Relaxed structures from a DFT study of Re on Dy's site in Dy2O3 (Ia-3)

They can include metastable forms and reference structures, such as a clean host or a free molecule. Learned potentials proposed many of the starting structures, and made any amorphous part.

A periodic cell (Dy63O96Re, charge +4), relaxed in r2SCAN:
160
Lattice="-10.5989 -10.5989 0 -10.5989 0 -10.5989 0 -10.5989 -10.5989" pbc="T T T"
O -11.882 -11.814 -20.482
O -14.846 -14.388 -19.84
O -17.289 -16.948 -19.708
Dy -13.59 -15.886 -18.541
Dy -12.921 -10.619 -18.495
Dy -15.912 -13.253 -18.211
Dy -10.531 -7.915 -18.169
O -17.279 -14.848 -17.391
O -11.658 -12.093 -17.362
O -14.508 -11.625 -17.414
O -9.222 -9.576 -17.402
O -16.948 -19.709 -17.289
O -14.849 -17.391 -17.279
O -12.112 -9.226 -17.052
O -14.416 -14.52 -16.953
O -19.709 -17.289 -16.948
Dy -13.254 -18.211 -15.912
Dy -15.899 -15.899 -15.899
Dy -18.541 -13.59 -15.887
Dy -13.257 -12.925 -15.896
Dy -10.59 -10.606 -15.886
Dy -7.938 -8.295 -15.87
O -12.11 -14.541 -14.857
O -9.12 -11.97 -14.864
O -14.399 -9.231 -14.862
O -14.39 -19.84 -14.846
O -17.392 -17.279 -14.848
O -11.626 -17.414 -14.508
O -16.954 -14.416 -14.52
O -14.857 -12.109 -14.541
O -9.566 -9.11 -14.54
O -11.648 -6.798 -14.536
O -14.52 -16.953 -14.416
O -9.232 -14.862 -14.399
O -19.841 -14.846 -14.389
O -11.975 -11.653 -14.438
O -6.663 -9.55 -14.4
Dy -15.887 -18.541 -13.59
Dy -10.603 -13.254 -13.586
Dy -18.212 -15.912 -13.254
Dy -12.926 -15.895 -13.256
Dy -3.029 -10.667 -13.283
Dy -13.586 -10.603 -13.255
Dy -12.903 -5.327 -13.26
Dy -8.293 -10.6 -13.243
Dy -10.619 -18.495 -12.921
Dy -15.895 -13.256 -12.926
Dy -5.328 -13.26 -12.903
Dy -10.598 -7.954 -12.905
O -9.226 -17.052 -12.112
O -14.541 -14.857 -12.109
O -17.362 -11.658 -12.094
O -6.658 -11.632 -12.088
O -11.976 -9.551 -12.099
O -9.228 -6.333 -12.078
O -11.653 -14.438 -11.975
O -9.552 -12.099 -11.975
O -14.865 -9.12 -11.97
O -4.145 -9.085 -11.972
O -6.337 -6.799 -11.967
O -11.622 -3.796 -11.976
O -11.814 -20.483 -11.882
O -20.482 -11.882 -11.814
O -12.093 -17.362 -11.658
O -14.438 -11.975 -11.653
O -17.414 -14.508 -11.625
O -6.798 -14.535 -11.647
O -3.796 -11.976 -11.622
O -9.099 -9.223 -11.646
O -12.088 -6.658 -11.632
Dy -13.283 -3.029 -10.667
Dy -10.606 -15.886 -10.59
Dy -13.255 -13.586 -10.603
Dy -18.496 -12.92 -10.619
Dy -7.955 -12.905 -10.597
Dy -15.886 -10.591 -10.606
Dy -10.601 -10.599 -10.599
Dy -5.312 -10.607 -10.592
Dy -13.244 -8.292 -10.6
Dy -2.703 -8.277 -10.579
Dy -7.944 -7.612 -10.595
Dy -10.592 -5.312 -10.607
Dy -5.301 -5.3 -10.599
Dy -7.915 -18.168 -10.531
O -9.11 -14.54 -9.565
O -12.1 -11.975 -9.551
O -17.401 -9.222 -9.576
O -14.401 -6.662 -9.551
O -3.784 -6.69 -9.573
O -6.76 -9.223 -9.545
O -9.105 -3.836 -9.54
O -0.715 -9.316 -9.384
O -9.384 -0.716 -9.316
O -9.576 -17.402 -9.222
O -14.862 -14.399 -9.231
O -17.053 -12.112 -9.226
O -6.334 -12.078 -9.228
O -11.647 -9.098 -9.223
O -9.545 -6.76 -9.223
O -11.97 -14.864 -9.12
O -9.224 -11.646 -9.099
O -14.54 -9.565 -9.11
O -3.836 -9.54 -9.104
O -6.657 -6.341 -9.089
O -11.972 -4.145 -9.085
Dy -10.601 -13.243 -8.292
Dy -15.87 -7.937 -8.295
Dy -5.303 -7.942 -8.272
Dy -10.579 -2.702 -8.277
Dy -12.906 -10.597 -7.954
Dy -8.295 -15.87 -7.937
Dy -7.613 -10.595 -7.944
Dy -18.169 -10.53 -7.915
Dy -8.272 -5.303 -7.942
Dy -2.987 -5.286 -7.945
Dy -10.595 -7.943 -7.612
Dy -5.312 -2.657 -7.608
O -14.536 -11.647 -6.797
O -9.223 -9.545 -6.76
O -1.358 -6.352 -6.809
O -11.967 -6.336 -6.8
O -6.678 -4.245 -6.782
O -9.551 -14.4 -6.662
O -11.632 -12.088 -6.658
O -6.342 -9.089 -6.657
O -4.245 -6.782 -6.678
O -9.572 -3.784 -6.69
O -6.809 -1.358 -6.353
O -6.8 -11.967 -6.337
O -12.078 -9.228 -6.333
O -9.09 -6.657 -6.341
O -3.806 -3.919 -6.35
Dy -13.261 -12.903 -5.328
Dy -10.608 -10.592 -5.312
Dy -5.301 -10.599 -5.3
Dy -7.942 -8.272 -5.302
Dy -2.657 -7.608 -5.311
Dy -10.6 -5.299 -5.3
Dy -5.299 -5.299 -5.299
Dy -0.001 -5.299 -5.3
Dy -7.945 -2.987 -5.286
Dy -5.301 0 -5.299
O -6.782 -6.678 -4.245
O -1.49 -3.909 -4.25
O -9.086 -11.972 -4.146
O -6.349 -3.806 -3.919
O -4.25 -1.489 -3.909
O -11.976 -11.622 -3.796
O -6.69 -9.572 -3.784
O -9.54 -9.105 -3.836
O -3.919 -6.349 -3.806
Dy -10.668 -13.283 -3.029
Dy -5.286 -7.944 -2.987
Dy -8.277 -10.579 -2.703
Dy -7.608 -5.311 -2.657
O -3.909 -4.249 -1.489
O -6.352 -6.808 -1.358
O -9.316 -9.384 -0.715
Dy -5.3 -5.298 0
Re 0 0 0

A periodic cell (Dy63O96Re, charge +2, atomic moments summing to 2 μB), relaxed in r2SCAN with forces of up to 0.11 eV/Å left:
160
Lattice="-10.5989 -10.5989 0 -10.5989 0 -10.5989 0 -10.5989 -10.5989" pbc="T T T"
O -11.944 -11.836 -20.37
O -14.842 -14.387 -19.836
O -17.283 -16.952 -19.706
Dy -13.585 -15.887 -18.548
Dy -12.89 -10.604 -18.54
Dy -15.904 -13.249 -18.207
Dy -10.561 -7.948 -18.206
O -17.274 -14.853 -17.392
O -14.513 -11.638 -17.412
O -9.225 -9.567 -17.389
O -16.95 -19.707 -17.286
O -14.847 -17.392 -17.278
O -11.648 -12.089 -17.333
O -14.407 -14.525 -16.952
O -12.104 -9.227 -17.005
O -19.707 -17.286 -16.949
Dy -13.248 -18.209 -15.905
Dy -15.897 -15.9 -15.9
Dy -18.547 -13.591 -15.891
Dy -13.251 -12.914 -15.907
Dy -10.597 -10.601 -15.89
Dy -7.943 -8.293 -15.883
O -17.387 -17.279 -14.851
O -12.103 -14.537 -14.856
O -9.114 -11.97 -14.858
O -14.398 -9.23 -14.857
O -14.385 -19.838 -14.843
O -11.631 -17.421 -14.507
O -16.948 -14.411 -14.526
O -14.852 -12.104 -14.537
O -9.561 -9.107 -14.531
O -11.643 -6.796 -14.529
O -14.521 -16.953 -14.41
O -9.231 -14.859 -14.398
O -19.834 -14.844 -14.386
O -11.974 -11.65 -14.424
O -6.665 -9.555 -14.398
Dy -15.884 -18.549 -13.585
Dy -10.603 -13.252 -13.589
Dy -18.206 -15.908 -13.253
Dy -12.912 -15.906 -13.252
Dy -13.589 -10.602 -13.253
Dy -3 -10.648 -13.256
Dy -12.904 -5.312 -13.255
Dy -8.295 -10.6 -13.245
Dy -10.621 -18.552 -12.88
Dy -15.896 -13.256 -12.919
Dy -5.317 -13.256 -12.902
Dy -10.597 -7.95 -12.902
O -9.232 -17.033 -12.106
O -14.532 -14.86 -12.102
O -17.312 -11.653 -12.101
O -6.667 -11.634 -12.089
O -11.972 -9.553 -12.098
O -9.227 -6.335 -12.082
O -11.645 -14.427 -11.974
O -9.555 -12.098 -11.972
O -14.86 -9.116 -11.97
O -4.169 -9.096 -11.967
O -6.338 -6.802 -11.965
O -11.637 -3.809 -11.973
O -11.859 -20.384 -11.908
O -20.323 -11.952 -11.877
O -12.095 -17.332 -11.65
O -17.411 -14.515 -11.641
O -6.8 -14.533 -11.642
O -14.418 -11.977 -11.649
O -3.812 -11.972 -11.631
O -9.099 -9.224 -11.643
O -12.089 -6.664 -11.633
Dy -7.941 -18.203 -10.552
Dy -10.603 -15.896 -10.594
Dy -13.249 -13.592 -10.602
Dy -18.541 -12.892 -10.635
Dy -7.952 -12.903 -10.596
Dy -15.888 -10.6 -10.605
Dy -10.598 -10.598 -10.598
Dy -5.309 -10.597 -10.592
Dy -13.245 -8.295 -10.601
Dy -2.656 -8.306 -10.563
Dy -7.947 -7.605 -10.595
Dy -10.594 -5.301 -10.603
Dy -5.299 -5.299 -10.598
Dy -13.257 -2.995 -10.645
O -9.109 -14.534 -9.563
O -12.097 -11.974 -9.554
O -17.385 -9.225 -9.566
O -14.397 -6.665 -9.554
O -3.785 -6.683 -9.556
O -6.78 -9.22 -9.548
O -9.102 -3.866 -9.548
O -0.874 -9.245 -9.32
O -9.338 -0.813 -9.289
O -9.56 -17.388 -9.224
O -14.859 -14.395 -9.231
O -17.028 -12.102 -9.23
O -6.338 -12.082 -9.227
O -11.643 -9.099 -9.225
O -9.552 -6.77 -9.223
O -11.97 -14.862 -9.115
O -9.225 -11.644 -9.098
O -14.531 -9.563 -9.108
O -3.885 -9.545 -9.096
O -6.665 -6.338 -9.095
O -11.965 -4.165 -9.091
Dy -10.601 -13.248 -8.294
Dy -15.88 -7.942 -8.294
Dy -5.301 -7.942 -8.278
Dy -10.576 -2.645 -8.317
Dy -12.903 -10.598 -7.952
Dy -8.294 -15.886 -7.941
Dy -7.608 -10.595 -7.943
Dy -18.198 -10.549 -7.941
Dy -8.285 -5.291 -7.945
Dy -2.991 -5.29 -7.943
Dy -10.594 -7.945 -7.608
Dy -5.313 -2.648 -7.612
O -14.533 -11.642 -6.798
O -9.223 -9.547 -6.773
O -1.363 -6.353 -6.81
O -11.966 -6.338 -6.799
O -6.677 -4.244 -6.788
O -9.554 -14.402 -6.667
O -11.636 -12.091 -6.666
O -6.345 -9.094 -6.659
O -4.249 -6.786 -6.671
O -9.566 -3.776 -6.69
O -6.812 -1.359 -6.353
O -6.799 -11.968 -6.339
O -12.083 -9.227 -6.339
O -9.094 -6.66 -6.341
O -3.81 -3.918 -6.346
Dy -13.255 -12.905 -5.314
Dy -10.601 -10.596 -5.307
Dy -5.299 -10.599 -5.298
Dy -7.946 -8.284 -5.29
Dy -2.65 -7.607 -5.306
Dy -10.598 -5.299 -5.299
Dy -5.301 -5.297 -5.297
Dy 0 -5.299 -5.298
Dy -7.949 -2.988 -5.292
Dy -5.299 0 -5.298
O -9.094 -11.971 -4.192
O -6.791 -6.672 -4.245
O -1.491 -3.912 -4.247
O -9.55 -9.108 -3.864
O -6.35 -3.806 -3.919
O -4.248 -1.491 -3.911
O -11.972 -11.63 -3.809
O -6.684 -9.559 -3.785
O -3.923 -6.345 -3.805
Dy -10.637 -13.25 -2.991
Dy -5.293 -7.948 -2.989
Dy -8.308 -10.594 -2.658
Dy -7.612 -5.311 -2.649
O -3.915 -4.246 -1.49
O -6.355 -6.81 -1.361
O -9.254 -9.361 -0.827
Dy -5.299 -5.299 0.001
Re 0 0 0

A periodic cell (Dy63O96Re, atomic moments summing to 2 μB), relaxed in r2SCAN:
160
Lattice="-10.5989 -10.5989 0 -10.5989 0 -10.5989 0 -10.5989 -10.5989" pbc="T T T"
O -12.01 -11.913 -20.192
O -14.839 -14.383 -19.835
O -17.283 -16.953 -19.707
Dy -13.588 -15.887 -18.554
Dy -12.882 -10.613 -18.567
Dy -15.902 -13.248 -18.208
Dy -10.582 -7.981 -18.244
O -17.276 -14.852 -17.394
O -14.523 -11.647 -17.404
O -9.232 -9.563 -17.384
O -16.953 -19.707 -17.283
O -14.852 -17.394 -17.276
O -11.643 -12.101 -17.28
O -19.707 -17.283 -16.953
O -12.095 -9.229 -16.976
O -14.407 -14.528 -16.946
Dy -13.249 -18.208 -15.901
Dy -15.904 -15.904 -15.904
Dy -18.554 -13.588 -15.887
Dy -13.251 -12.908 -15.905
Dy -10.604 -10.601 -15.898
Dy -7.949 -8.295 -15.9
O -17.394 -17.276 -14.852
O -12.099 -14.529 -14.855
O -9.107 -11.971 -14.852
O -14.397 -9.228 -14.857
O -14.383 -19.835 -14.839
O -11.647 -17.404 -14.523
O -16.945 -14.407 -14.528
O -14.855 -12.099 -14.529
O -9.557 -9.105 -14.525
O -11.643 -6.796 -14.529
O -14.528 -16.946 -14.407
O -9.228 -14.857 -14.397
O -19.835 -14.839 -14.383
O -11.976 -11.645 -14.406
O -6.668 -9.554 -14.401
Dy -15.886 -18.555 -13.588
Dy -10.602 -13.249 -13.594
Dy -12.908 -15.905 -13.251
Dy -18.208 -15.901 -13.249
Dy -13.594 -10.602 -13.249
Dy -8.293 -10.599 -13.248
Dy -2.953 -10.616 -13.216
Dy -12.903 -5.297 -13.248
Dy -10.614 -18.567 -12.882
Dy -15.905 -13.251 -12.908
Dy -5.297 -13.248 -12.903
Dy -10.599 -7.95 -12.905
O -9.229 -16.977 -12.095
O -14.529 -14.856 -12.099
O -17.279 -11.643 -12.102
O -6.673 -11.641 -12.092
O -11.972 -9.556 -12.096
O -9.227 -6.346 -12.091
O -11.913 -20.192 -12.009
O -11.645 -14.406 -11.976
O -9.557 -12.097 -11.972
O -14.852 -9.107 -11.971
O -4.222 -9.103 -11.968
O -6.34 -6.801 -11.97
O -11.635 -3.814 -11.966
O -20.191 -12.01 -11.913
O -12.101 -17.28 -11.643
O -17.404 -14.523 -11.647
O -6.796 -14.529 -11.643
O -14.406 -11.976 -11.645
O -3.814 -11.966 -11.635
O -9.101 -9.226 -11.641
O -12.092 -6.673 -11.641
Dy -7.981 -18.244 -10.582
Dy -10.601 -15.898 -10.604
Dy -13.249 -13.594 -10.601
Dy -18.567 -12.882 -10.614
Dy -7.95 -12.905 -10.598
Dy -15.898 -10.604 -10.601
Dy -10.599 -10.599 -10.599
Dy -5.3 -10.593 -10.597
Dy -13.248 -8.293 -10.599
Dy -2.63 -8.316 -10.584
Dy -7.949 -7.604 -10.596
Dy -10.597 -5.3 -10.593
Dy -5.299 -5.3 -10.599
Dy -13.216 -2.953 -10.615
O -9.105 -14.525 -9.557
O -12.097 -11.972 -9.556
O -17.384 -9.232 -9.563
O -6.792 -9.221 -9.552
O -14.401 -6.668 -9.555
O -3.793 -6.675 -9.55
O -9.096 -3.918 -9.555
O -1.006 -9.188 -9.285
O -9.562 -17.384 -9.232
O -14.857 -14.397 -9.228
O -16.976 -12.094 -9.229
O -6.346 -12.091 -9.227
O -11.641 -9.101 -9.226
O -9.552 -6.792 -9.222
O -9.285 -1.005 -9.189
O -11.971 -14.852 -9.107
O -9.226 -11.641 -9.101
O -14.525 -9.557 -9.105
O -3.918 -9.555 -9.096
O -6.668 -6.342 -9.099
O -11.968 -4.221 -9.103
Dy -10.599 -13.248 -8.293
Dy -15.9 -7.949 -8.295
Dy -5.293 -7.947 -8.289
Dy -10.584 -2.63 -8.316
Dy -18.244 -10.582 -7.981
Dy -12.905 -10.598 -7.95
Dy -8.295 -15.901 -7.949
Dy -7.604 -10.596 -7.948
Dy -8.289 -5.293 -7.947
Dy -2.989 -5.296 -7.949
Dy -10.596 -7.948 -7.604
Dy -5.311 -2.643 -7.609
O -14.529 -11.643 -6.796
O -9.222 -9.552 -6.792
O -1.363 -6.358 -6.815
O -11.97 -6.34 -6.801
O -6.67 -4.252 -6.79
O -9.554 -14.401 -6.668
O -11.641 -12.092 -6.673
O -6.342 -9.099 -6.668
O -4.252 -6.79 -6.67
O -9.55 -3.793 -6.675
O -6.815 -1.363 -6.358
O -6.801 -11.97 -6.34
O -12.091 -9.227 -6.345
O -9.099 -6.668 -6.342
O -3.803 -3.922 -6.346
Dy -13.248 -12.903 -5.298
Dy -10.594 -10.597 -5.3
Dy -5.3 -10.598 -5.298
Dy -7.947 -8.289 -5.292
Dy -2.643 -7.609 -5.311
Dy -10.599 -5.298 -5.3
Dy -5.294 -5.294 -5.294
Dy 0 -5.299 -5.299
Dy -7.949 -2.989 -5.296
Dy -5.299 0 -5.299
O -6.791 -6.67 -4.252
O -9.103 -11.968 -4.222
O -1.491 -3.915 -4.244
O -9.555 -9.097 -3.918
O -6.345 -3.803 -3.922
O -4.244 -1.491 -3.915
O -11.966 -11.635 -3.814
O -6.675 -9.55 -3.793
O -3.922 -6.345 -3.803
Dy -10.616 -13.216 -2.953
Dy -5.296 -7.949 -2.989
Dy -8.316 -10.584 -2.63
Dy -7.609 -5.311 -2.643
O -3.915 -4.244 -1.491
O -6.358 -6.814 -1.363
O -9.189 -9.285 -1.005
Dy -5.299 -5.299 0
Re 0 0 0

A periodic cell (Dy63O96Re, charge -2), relaxed in r2SCAN:
160
Lattice="-10.5989 -10.5989 0 -10.5989 0 -10.5989 0 -10.5989 -10.5989" pbc="T T T"
O -12.173 -12.002 -20.03
O -14.842 -14.385 -19.842
O -17.271 -16.944 -19.7
Dy -13.579 -15.872 -18.578
Dy -12.887 -10.587 -18.571
Dy -15.887 -13.248 -18.215
Dy -10.6 -7.985 -18.25
O -17.27 -14.85 -17.387
O -14.53 -11.642 -17.383
O -9.223 -9.552 -17.386
O -16.943 -19.7 -17.273
O -14.85 -17.386 -17.271
O -11.623 -12.094 -17.248
O -19.7 -17.272 -16.945
O -14.394 -14.523 -16.948
O -12.075 -9.218 -16.93
Dy -13.247 -18.214 -15.888
Dy -15.894 -15.895 -15.896
Dy -18.577 -13.58 -15.873
Dy -13.244 -12.896 -15.909
Dy -15.911 -10.608 -15.891
Dy -10.596 -10.596 -15.904
Dy -7.944 -8.29 -15.902
O -17.386 -17.27 -14.851
O -12.097 -14.52 -14.854
O -14.404 -9.233 -14.858
O -14.385 -19.841 -14.844
O -9.101 -11.975 -14.849
O -11.641 -17.382 -14.532
O -16.946 -14.395 -14.524
O -14.851 -12.098 -14.521
O -9.545 -9.102 -14.523
O -11.643 -6.806 -14.532
O -14.523 -16.947 -14.396
O -9.232 -14.857 -14.405
O -19.84 -14.843 -14.386
O -11.969 -11.638 -14.397
O -6.668 -9.56 -14.401
Dy -15.872 -18.578 -13.581
Dy -10.602 -13.25 -13.596
Dy -13.594 -10.603 -13.252
Dy -8.292 -10.601 -13.251
Dy -12.91 -5.31 -13.254
Dy -18.213 -15.888 -13.249
Dy -12.896 -15.907 -13.246
Dy -2.904 -10.673 -13.15
Dy -10.587 -18.569 -12.889
Dy -5.309 -13.254 -12.911
Dy -15.906 -13.245 -12.898
Dy -10.596 -7.954 -12.909
O -12.003 -20.026 -12.178
O -9.217 -16.928 -12.076
O -14.519 -14.852 -12.099
O -17.245 -11.624 -12.094
O -6.701 -11.65 -12.093
O -11.97 -9.565 -12.099
O -9.217 -6.367 -12.101
O -11.638 -14.396 -11.971
O -20.024 -12.18 -12.002
O -9.564 -12.099 -11.972
O -14.846 -9.101 -11.976
O -4.261 -9.137 -11.96
O -6.337 -6.806 -11.974
O -11.629 -3.9 -12.004
O -12.091 -6.702 -11.651
O -12.093 -17.246 -11.624
O -17.38 -14.532 -11.642
O -6.806 -14.531 -11.644
O -14.395 -11.97 -11.64
O -3.899 -12.004 -11.63
O -9.102 -9.234 -11.642
Dy -13.148 -2.904 -10.673
Dy -7.984 -18.248 -10.602
Dy -15.889 -15.912 -10.609
Dy -10.595 -15.902 -10.598
Dy -13.249 -13.595 -10.603
Dy -18.566 -12.89 -10.587
Dy -7.953 -12.908 -10.598
Dy -15.901 -10.596 -10.597
Dy -10.601 -10.602 -10.603
Dy -5.303 -10.607 -10.597
Dy -2.588 -8.351 -10.6
Dy -13.248 -8.293 -10.602
Dy -7.943 -7.609 -10.602
Dy -10.595 -5.303 -10.607
O -12.098 -11.97 -9.566
O -17.383 -9.223 -9.553
O -14.399 -6.669 -9.561
O -3.795 -6.685 -9.559
O -9.094 -3.943 -9.565
O -9.101 -14.521 -9.546
O -6.808 -9.228 -9.547
O -1.026 -9.158 -9.252
O -9.551 -17.384 -9.225
O -14.856 -14.404 -9.233
O -16.926 -12.075 -9.218
O -6.366 -12.101 -9.218
O -11.639 -9.103 -9.235
O -9.545 -6.809 -9.228
O -9.248 -1.027 -9.161
O -11.974 -14.847 -9.102
O -9.233 -11.64 -9.104
O -3.942 -9.565 -9.096
O -14.521 -9.545 -9.103
O -6.669 -6.344 -9.107
O -11.958 -4.261 -9.137
Dy -10.597 -2.588 -8.352
Dy -10.6 -13.249 -8.294
Dy -5.291 -7.957 -8.302
Dy -15.901 -7.944 -8.291
Dy -18.247 -10.601 -7.987
Dy -12.907 -10.597 -7.955
Dy -8.301 -5.292 -7.957
Dy -2.992 -5.313 -7.959
Dy -8.289 -15.902 -7.945
Dy -7.609 -10.6 -7.944
Dy -10.599 -7.944 -7.61
Dy -5.309 -2.645 -7.612
O -14.53 -11.644 -6.807
O -9.227 -9.546 -6.809
O -1.369 -6.353 -6.81
O -11.972 -6.338 -6.807
O -6.677 -4.258 -6.804
O -9.56 -14.4 -6.669
O -11.649 -12.092 -6.702
O -6.343 -9.107 -6.67
O -4.257 -6.803 -6.678
O -9.557 -3.796 -6.686
O -12.1 -9.217 -6.367
O -3.817 -3.939 -6.362
O -6.808 -1.369 -6.354
O -6.805 -11.973 -6.339
O -9.106 -6.67 -6.344
Dy -13.253 -12.91 -5.311
Dy -15.882 -10.601 -5.288
Dy -10.606 -10.596 -5.303
Dy -7.956 -8.302 -5.291
Dy -2.644 -7.611 -5.31
Dy -10.607 -5.292 -5.314
Dy -5.303 -5.305 -5.305
Dy -0.001 -5.287 -5.285
Dy -7.958 -2.993 -5.314
O -9.136 -11.959 -4.261
O -6.803 -6.678 -4.258
O -1.524 -3.934 -4.263
O -12.004 -11.629 -3.901
O -9.564 -9.096 -3.942
O -6.36 -3.818 -3.939
O -4.263 -1.525 -3.935
O -6.684 -9.559 -3.796
O -3.938 -6.362 -3.818
Dy -5.312 -7.959 -2.993
Dy -10.673 -13.148 -2.904
Dy -8.351 -10.6 -2.587
Dy -7.61 -5.309 -2.646
O -3.934 -4.263 -1.525
O -6.352 -6.809 -1.37
O -9.159 -9.25 -1.025
Re -0.173 -0.176 -0.18
Dy -5.286 -5.284 -0.003

A periodic cell (Dy63O96Re, charge -1, atomic moments summing to 1 μB), relaxed in r2SCAN:
160
Lattice="-10.5989 -10.5989 0 -10.5989 0 -10.5989 0 -10.5989 -10.5989" pbc="T T T"
O -12.128 -11.969 -20.086
O -14.841 -14.387 -19.839
O -17.274 -16.949 -19.702
Dy -13.584 -15.883 -18.563
Dy -12.895 -10.601 -18.562
Dy -15.893 -13.249 -18.21
Dy -10.591 -7.988 -18.246
O -17.271 -14.852 -17.391
O -14.531 -11.646 -17.388
O -9.227 -9.56 -17.381
O -16.947 -19.702 -17.273
O -14.847 -17.393 -17.271
O -11.631 -12.095 -17.259
O -19.704 -17.278 -16.948
O -14.4 -14.527 -16.945
O -12.084 -9.223 -16.945
Dy -13.245 -18.213 -15.891
Dy -15.899 -15.903 -15.901
Dy -10.604 -15.894 -15.905
Dy -18.561 -13.588 -15.883
Dy -13.245 -12.904 -15.906
Dy -10.602 -10.599 -15.895
Dy -7.948 -8.292 -15.899
O -14.402 -9.229 -14.857
O -14.382 -19.841 -14.835
O -17.39 -17.273 -14.848
O -12.1 -14.527 -14.85
O -9.104 -11.973 -14.847
O -11.642 -17.397 -14.522
O -16.943 -14.404 -14.526
O -14.852 -12.098 -14.524
O -9.55 -9.103 -14.52
O -11.645 -6.801 -14.531
O -14.525 -16.947 -14.4
O -9.231 -14.857 -14.403
O -19.839 -14.842 -14.386
O -11.974 -11.645 -14.396
O -6.667 -9.557 -14.399
Dy -15.881 -18.563 -13.584
Dy -10.601 -13.252 -13.592
Dy -13.595 -10.6 -13.25
Dy -12.909 -5.303 -13.25
Dy -18.21 -15.894 -13.248
Dy -12.9 -15.912 -13.243
Dy -8.293 -10.6 -13.247
Dy -2.94 -10.633 -13.189
Dy -10.602 -18.58 -12.869
Dy -5.307 -13.251 -12.907
Dy -15.905 -13.248 -12.903
Dy -10.6 -7.951 -12.907
O -11.957 -20.136 -12.077
O -9.228 -16.95 -12.083
O -14.525 -14.855 -12.097
O -17.26 -11.634 -12.099
O -6.686 -11.644 -12.091
O -11.972 -9.56 -12.095
O -9.223 -6.355 -12.097
O -11.643 -14.403 -11.971
O -20.124 -12.079 -11.967
O -9.56 -12.097 -11.969
O -14.851 -9.104 -11.972
O -4.241 -9.117 -11.962
O -6.34 -6.801 -11.971
O -11.638 -3.844 -11.983
O -12.098 -17.27 -11.628
O -17.395 -14.524 -11.644
O -6.803 -14.531 -11.643
O -14.398 -11.974 -11.643
O -3.849 -11.981 -11.636
O -9.104 -9.229 -11.64
O -12.094 -6.684 -11.646
Dy -7.985 -18.251 -10.595
Dy -10.599 -15.902 -10.597
Dy -13.25 -13.595 -10.599
Dy -18.575 -12.878 -10.612
Dy -7.951 -12.908 -10.597
Dy -15.898 -10.602 -10.598
Dy -10.601 -10.6 -10.598
Dy -5.303 -10.6 -10.594
Dy -13.25 -8.292 -10.599
Dy -2.616 -8.329 -10.585
Dy -7.948 -7.606 -10.598
Dy -10.598 -5.299 -10.602
Dy -5.297 -5.304 -10.601
Dy -13.195 -2.938 -10.626
O -12.096 -11.972 -9.558
O -17.379 -9.228 -9.555
O -14.401 -6.669 -9.556
O -3.797 -6.679 -9.553
O -9.101 -3.922 -9.568
O -9.104 -14.524 -9.55
O -6.803 -9.225 -9.55
O -1.028 -9.172 -9.259
O -9.557 -17.386 -9.227
O -14.858 -14.401 -9.229
O -16.957 -12.088 -9.227
O -6.354 -12.096 -9.222
O -11.642 -9.103 -9.228
O -9.552 -6.797 -9.227
O -9.261 -1.003 -9.17
O -11.973 -14.85 -9.102
O -9.23 -11.643 -9.101
O -14.522 -9.553 -9.103
O -3.937 -9.557 -9.095
O -6.673 -6.34 -9.103
O -11.964 -4.25 -9.121
Dy -10.6 -13.251 -8.29
Dy -15.9 -7.948 -8.29
Dy -5.298 -7.949 -8.293
Dy -10.599 -2.598 -8.344
Dy -18.243 -10.59 -7.983
Dy -8.302 -5.286 -7.955
Dy -2.992 -5.305 -7.952
Dy -8.29 -15.904 -7.948
Dy -12.907 -10.599 -7.95
Dy -7.607 -10.598 -7.944
Dy -10.599 -7.945 -7.607
Dy -5.313 -2.643 -7.611
O -14.531 -11.644 -6.8
O -9.227 -9.549 -6.801
O -1.366 -6.357 -6.812
O -11.973 -6.342 -6.799
O -6.677 -4.253 -6.798
O -9.556 -14.404 -6.668
O -11.645 -12.094 -6.683
O -6.346 -9.103 -6.669
O -4.258 -6.795 -6.673
O -9.561 -3.792 -6.684
O -12.095 -9.224 -6.353
O -3.811 -3.928 -6.351
O -6.81 -1.364 -6.354
O -6.802 -11.974 -6.34
O -9.104 -6.667 -6.345
Dy -13.251 -12.907 -5.303
Dy -10.598 -10.598 -5.302
Dy -5.307 -10.602 -5.294
Dy -7.955 -8.294 -5.292
Dy -2.646 -7.61 -5.31
Dy -5.303 -5.298 -5.298
Dy -0.002 -5.298 -5.295
Dy -7.958 -2.99 -5.307
Dy -5.293 -0.002 -5.293
O -6.8 -6.673 -4.254
O -1.506 -3.926 -4.254
O -9.116 -11.968 -4.249
O -9.564 -9.1 -3.931
O -6.357 -3.808 -3.93
O -4.252 -1.508 -3.924
O -11.978 -11.636 -3.84
O -6.678 -9.551 -3.798
O -3.931 -6.351 -3.81
Dy -5.306 -7.952 -2.99
Dy -10.627 -13.2 -2.943
Dy -8.32 -10.591 -2.617
Dy -7.614 -5.31 -2.643
O -3.929 -4.253 -1.507
O -6.357 -6.81 -1.365
O -9.142 -9.258 -1.045
Re -0.068 -0.075 -0.055
Dy -5.297 -5.295 -0.001
